Fe(CH6N3)2(SO4)2F (C2/c): theory against experiment

Volume
- measured: 9.69 Å³/atom (293 K, diffraction)
- calculated, r²SCAN+rVV10: 9.35 Å³/atom